Calculated properties

Within GGA-PBEsol, Ta<sub>2</sub>Nb<sub>3</sub>N<sub>5</sub> [C2/m] is found to have a volume of 10.5 Å³ per atom.
Experiment gives LiNbO3 (R3c) a volume of 10.62 Å³/atom (300 K, diffraction). trigonal lithium metaniobate was studied in PET-MAD-S 1.6 (machine-learned potential), where its volume equals 10.5 Å³ per atom.